Simulation summary

Within HSE06+D3(BJ), W2VSnS8 (Imm2) ((010) in-plane biaxial strain of -2.25%, no out-of-plane cell relaxation) is found to have a calculated energy gap of 0.00 eV.
BaPdPt2O6 (Cmmm) was studied in DFT-r2SCAN, where its average nearest-neighbour interatomic distance equals 2.083 angstrom, its a equals 7.466 angstrom, its lattice parameter b equals 10.68 angstrom, its lattice parameter c equals 3.251 angstrom and its mean bond length between the Ba site and its 8 nearest neighbours equals 2.614 angstrom.
BaMg2AsBi (P3m1) (ordered, space group Cm, 50% unlike pairs) was studied in PET-OMat-S (machine-learned potential), where its cell volume per atom equals 31.3 Å^3/atom.
Within DFT-HSE06, Cd3ZnS2Te2 (R3m) (-1% isotropic strain within the (0001) plane) is found to have a calculated energy gap of 0.91 eV.
BaCaZnP2 (Cmc21) was studied in SG4, where its formation enthalpy equals -0.97 eV per atom.
V2SiGe (Fm-3m) (at p = 12 GPa) was studied in DFT-PBEsol, where its DOS within ~0.2 eV of EF equals 1.037 states/eV per atom and its mean Fermi velocity ⟨vF⟩ equals 3.279 10⁵ m/s.
Cs2Hg2Te3 (C2/m) was studied in B1WC, where its calculated Eg (direct) equals 1.023 eV.
Within DFT-r2SCAN, HfNbS3Te (P3m1) (remark: doubtful) is found to have a DOS within ~0.2 eV of EF of 0.497 states/eV per atom.
YAg2Si2 (I4/mmm) was studied in SCAN+rVV10, where its DOS within ~0.2 eV of EF equals 0.192 states/eV per atom.
Tl2TeCl4Br2 (I4/mmm) was studied in PET-OMat-S (machine-learned potential), where its minimum optical phonon frequency ω_min at the Γ point (imaginary modes negative) equals -49.72 1/cm.
Cs2CdGeO4 (I-4) was studied in DFT-PBEsol, where its cell volume per atom equals 19.2 Å^3/atom.
Within PBEsol+DMFT, Ba2SrFe3O9 (P-3m1) ([11-20]–[1-100] shear strain: +2.25%) is found to have a maximum PM-phase persistent d-shell moment of 3.784 Bohr magnetons and a max. d-shell μ_inst of 3.937 Bohr magnetons.
C20H14N2O8 (P-1) (at p = 4 GPa) was studied in r2SCAN+D3(BJ), where its a equals 3.377 angstrom, its lattice parameter b equals 9.773 angstrom, its lattice parameter c equals 11.50 angstrom, its ρ equals 1.906 g cm⁻³, its average nearest-neighbour interatomic distance equals 1.139 angstrom and its distance from O to its farthest first-shell neighbor equals 1.247 angstrom. In the lab, C20H14N2O8 (P-1) shows a = 10.261, b = 12.294, c = 3.775 Å (single crystal, 296 K, single-crystal diffraction, on the paper's own axes).
Within PET-OMat-S (machine-learned potential), LiFeC2O6 (R-3) (remark: not the ground state; without LO-TO splitting) is found to have a highest-frequency Γ mode without LO–TO splitting of 1378 1/cm.
Ga7AlSe5S3 (P3m1) was studied in MACE-MPA-0+D3(BJ) (machine-learned potential), where its cell volume per atom equals 23.6 Å^3/atom.
Within DFT-PBEsol, TaNbMn (Imma) (spin polarisation off) is found to have a DOS within ~0.4 eV of EF of 1.080 states/eV per atom and an energy relative to the FM-initialized state of 9.22 meV per Mn atom.
Within DFT-r2SCAN, TiRhCo2 (P4/mmm) (remark: doubtful: a missing or small moment may come from starting with too little spin, or none) is found to have a bulk elastic modulus of 240 GPa.
Within DFT-r2SCAN, YFeGe (P4/nmm) (remark: doubtful: the cells may be in different spin or electronic states, so their differences needn't come from the stated change) is found to have a DOS within ~0.2 eV of EF of 0.816 states/eV per atom.
Within DFT-HSE06, TiS (P63/mmc) (at 3 GPa) is found to have a mean Fermi velocity ⟨vF⟩ of 3.282 10⁵ m/s.
Pb5ZnSTe5 (P3m1) (on the lattice of Hg5ZnSTe5) was studied in DFT-r2SCAN, where its average nearest-neighbour interatomic distance equals 2.821 angstrom and its mean bond length between the Pb site and its 4 nearest neighbours equals 2.915 angstrom.
Sc4Bi3Se (Cmmm) was studied in PET-OMAD-S (machine-learned potential), where its formation enthalpy equals -0.95 eV per atom.
Nb2CSb MAX phase was studied in DFT-r2SCAN, where its formation enthalpy equals -0.51 eV per atom.
Within SOGGA, V3Al (P63/mmc) is found to have a formation enthalpy of -0.05 eV per atom.
Within r2SCAN+SOC, C2H6Cu (P21/c) (remark: doubtful: it includes the strain energy of another functional's geometry) is found to have a formation enthalpy of 0.12 eV per atom.